Cr<sub>2</sub>HfN<sub>3</sub> (space group I4/mmm, #139); WC (remark: doubtful: it includes the strain energy of another functional's geometry); formation energy per atom: -0.93 eV per atom
InSbSeTe<sub>2</sub> (space group Imm2, #44), (001) biaxial strain, ε = +2.4%; DFT-PBEsol; unit-cell parameter a: 4.363 Å; cell length b: 6.200 Å; lattice constant c: 21.55 Å; density ρ: 6.502 g/cm³; mean nearest-neighbor separation: 2.989 Å; minimum distance from In to its nearest neighbors: 2.958 Å
CuSn3 (space group Pm-3m); DFT-PBE (remark: doubtful: it includes the strain energy of another functional's geometry); formation energy per atom: 0.25 eV per atom
Ta2O5 (space group Cmmm), started as Cmmm; DFT-PBEsol; calculated electronic band gap: 2.10 eV [observed: Ta2O5 (Amm2): band gap 4.0 eV (powder, diffuse reflectance)]